Calculated properties

According to DFT-r2SCAN, intermetallic YPt₂Sn (P6₃/mmc, #194) has a calculated energy band gap of 0.00 eV. At the DFT (LDA) level, Ca₄As₂ClI (C2/m, #12) shows a calculated energy band gap of 1.61 eV. According to DFT-r2SCAN, the (010) surface plane of HfCoSi (hafnium cobalt silicide) (Pnma, #62) (film 5.7 angstroms in thickness) has a calculated energy band gap of 0.00 eV. At the HSE03 level, intermetallic NiSn₄ (P4/nbm, #125) shows a calculated energy band gap of 0.00 eV. At the DFT-HSE06 level, intermetallic Co₁₂Ni₃Pd (P6̄m2, #187) shows a calculated energy band gap of 0.00 eV. At the DFT-r2SCAN level, the (100) surface plane of intermetallic ZrPd₂Al₅ (I4/mmm, #139) (film 6.1 angstroms in thickness) shows a calculated energy band gap of 0.00 eV. According to DFT (LDA), MgSn4ZnO6 (Cm) has a calculated energy band gap of 0.70 eV. At the HSEsol level, the (100) surface plane of Sc₂Se₂Te (Immm, #71) (film 7.8 angstroms in thickness) shows a calculated energy band gap of 1.57 eV. At the DFT-HSE06 level, the (11-20) surface of KScO2 (P63/mmc) (6.4 Å film) shows a calculated energy band gap of 3.68 eV. At the DFT-HSE06 level, Cd₄S₃Te (Cm, #8) shows a calculated energy band gap of 1.28 eV. According to DFT-PBEsol, K₄AuCuP₂ (potassium gold copper phosphide) (C2/m, #12) has a calculated energy band gap of 0.98 eV. According to DFT-r2SCAN, the (100) surface of Pd2TeSe2S (P21) (18.3 Å film) has a calculated energy band gap of 0.00 eV. At the DFT-r2SCAN level, a nanosheet of BiIn₃Te₆ (bismuth indium telluride) (P2₁/m, #11) (2 layers thick) shows a calculated energy band gap of 0.18 eV. According to DFT-PBEsol, Sc₈SeS₅ (Immm, #71) has a calculated energy band gap of 0.00 eV. According to DFT-HSE06, the (010) surface plane of selenium (Cmcm, #63) (film 7.8 angstroms in thickness) has a calculated energy band gap of 0.00 eV. Experimentally, bulk Se (hexagonal, P3121) has a band gap of 1.74 eV (300 K, direct). According to DD-RSH-CAM+SOC, willemite-type zinc germanate has a calculated energy band gap of 6.20 eV. Measurements on it find a band gap of 4.4 eV (powder, diffuse reflectance). According to HISS, the (110) surface of Ti4AuIn3 (P4/mmm) (10.4 Å film) has a calculated energy band gap of 0.00 eV. At the HSE06+D3(BJ) level, InS₂ (indium sulfide) (C2/m, #12) shows a calculated energy band gap of 1.70 eV. At the HISS level, the (100) surface plane of Co₂Ge₃O₈ (C2/m, #12) (film 14.3 angstroms in thickness) shows a calculated energy band gap of 4.86 eV. At the HSEsol level, the (100) surface plane of intermetallic Sc₂Pt₅Zn (Pbam, #55) (film 8.3 angstroms in thickness) shows a calculated energy band gap of 0.00 eV. At the DFT-HSE06 level, intermetallic BaMgPb (P4/nmm, #129) shows a calculated energy band gap of 0.00 eV. According to v2-sregTM, intermetallic Ru₂PtGa₃ (P4/mmm, #123) has a calculated energy band gap of 0.00 eV. According to DFT-HSE06, intermetallic Au₆Cu₇ (R3̄m, #166) has a calculated energy band gap of 0.00 eV. At the DFT-HSE06 level, the (010) surface plane of In₃Al₂PSb₄ (Cm, #8) (film 6.6 angstroms in thickness) shows a calculated energy band gap of 0.77 eV. According to DFT-r2SCAN, intermetallic Rh₃Cu (P6̄m2, #187) has a calculated energy band gap of 0.00 eV. According to AM05, BaSnS₃ (barium tin sulfide) (Pm3̄m, #221) has a calculated energy band gap of 0.00 eV. At the DFT-HSE06 level, TiVO4 (I41md) (remark: doubtful) shows a calculated energy band gap of 1.76 eV. According to HLE16, the (112̄0) surface plane of LiAgC₂ (lithium silver carbide) (P6̄m2, #187) (film 3.8 angstroms in thickness) has a calculated energy band gap of 3.93 eV. At the DFT-HSE06 level, the (112̄0) surface plane of intermetallic Y₄RuCu₂Zn (R3̄m, #166) (film 4.9 angstroms in thickness) shows a calculated energy band gap of 0.00 eV. At the DFT-HSE06 level, the (11-20) surface of InAl3As3Sb (P3m1) (4.2 Å film) shows a calculated energy band gap of 2.45 eV. At the HISS level, Sr2PdNiAs4 (Amm2) shows a calculated energy band gap of 0.00 eV. At the DFT-HSE06 level, the (100) surface plane of intermetallic SrMg₂Sn₂ (P4/nmm, #129) (film 7.1 angstroms in thickness) shows a calculated energy band gap of 0.38 eV.